Calculations on tetragonal K2MgGeO4 (I-4) with r2SCAN yield a static dielectric constant of 8.2. With PBEsol, we obtain for tetragonal YGaN2 (P-4m2) a static dielectric constant of 13.5. With r2SCAN, we obtain for triclinic InPS3Se (P1) (-3% uniaxial strain along [001]) a static dielectric constant of 8.8. When unstrained CsNO3 (P31) is measured, the static permittivity is 9.4 (in the basal plane, 298 K, at 0.5 MHz). With SOGGA, we obtain for orthorhombic cesium nitrate (Pmmn) (+1% biaxial strain in the (100) plane) a static dielectric constant of 6.8. With r2SCAN, we obtain for tetragonal LaLuCu2O2Se2 (P4mm) a static dielectric constant of 21.0. In the lab, AlNbO4 (C2/m) shows a static permittivity of 12 (ceramic, microwave frequency). With PBEsol, we obtain for monoclinic AlNbO4 (C2/m) a static dielectric constant of 12.9. With r2SCAN+D3(BJ), we obtain for orthorhombic Mg2PN3 (Cmc2_1) (+1% uniaxial strain along [001]) a static dielectric constant of 9.0. Calculations on tetragonal Na2CdSnS4 (I-4) with r2SCAN+D3(BJ)-ATM yield a static dielectric constant of 7.3. With PBEsol, we obtain for Ag2AlBS4 (I-4) a static dielectric constant of 9.1. With PBEsol, we obtain for monoclinic ordered Na0.5Rb0.5BiO2 (C2) a static dielectric constant of 11.2. As measured, unstrained LaAlO3 (rhombohedral perovskite, R-3c) has a static permittivity of 24.32 (0.03 K, coplanar waveguide resonator frequencies). With r2SCAN, we obtain for orthorhombic LAO (Imma) (on the lattice of YAlO3) a static dielectric constant of 21.0. With PBEsol, we obtain for tetragonal Zn2PBr (I-42d) (-0.5% uniaxial strain along [001]) a static dielectric constant of 12.7. Calculations on monoclinic Cs2SnCd2Te4 (C2/m) with PBEsol yield a static dielectric constant of 22.3. Calculations on triclinic ordered Mo0.75W0.25O3 (P1) (-3% biaxial strain in the (001) plane) with PBEsol yield a static dielectric constant of 35.7. Calculations on Mg3Zn3GeO8 (C2/m) with r2SCAN+D3(BJ)-ATM yield a static dielectric constant of 11.9. With r2SCAN, we obtain for tetragonal CsNaLiTaS4 (I-4) (at 4 GPa) a static dielectric constant of 7.2.